First-principles data

Crystal	Symmetry	Case	observed	Functional	Calculated minimum vertical band gap [eV]
PbZrO3 (lead zirconium oxide)	Amm2, #38	-	-	DFT-PBEsol	2.826
Mg2SiO4 (magnesium orthosilicate)	I4/mmm, #139	pressure: 5 GPa	Mg2SiO4 (forsterite, olivine, Pnma) at ambient pressure: band gap = 8.8 eV (approximate)	GW (G₀W₀@PBE)	6.766
ScGaN2	P-4m2, #115	under uniaxial strain of +4.5% in the [100] direction	-	HSEsol	3.759
CdZnSSe	Pmm2	+1% biaxial strain in the (010) plane	Cd0.5Zn0.5S0.5Se0.5 (wurtzite, P63mc): band gap = 2.43 eV (film, 300 K, optical transmission)	HSE06@PBE	1.756
Ba2SrTi3O9	P4/mmm, #123	under uniaxial strain of -0.5% in the [001] direction	-	DFT (r2SCAN)	2.387
Zn2SSe	R3m, #160	-	-	PBE+D3	1.510
Sc6InN7	R-3m, #166	pressure: 2 GPa	-	optB88-vdW	1.212
CsRbCl8	Pc	-	-	hybrid DFT (HSE06)	3.951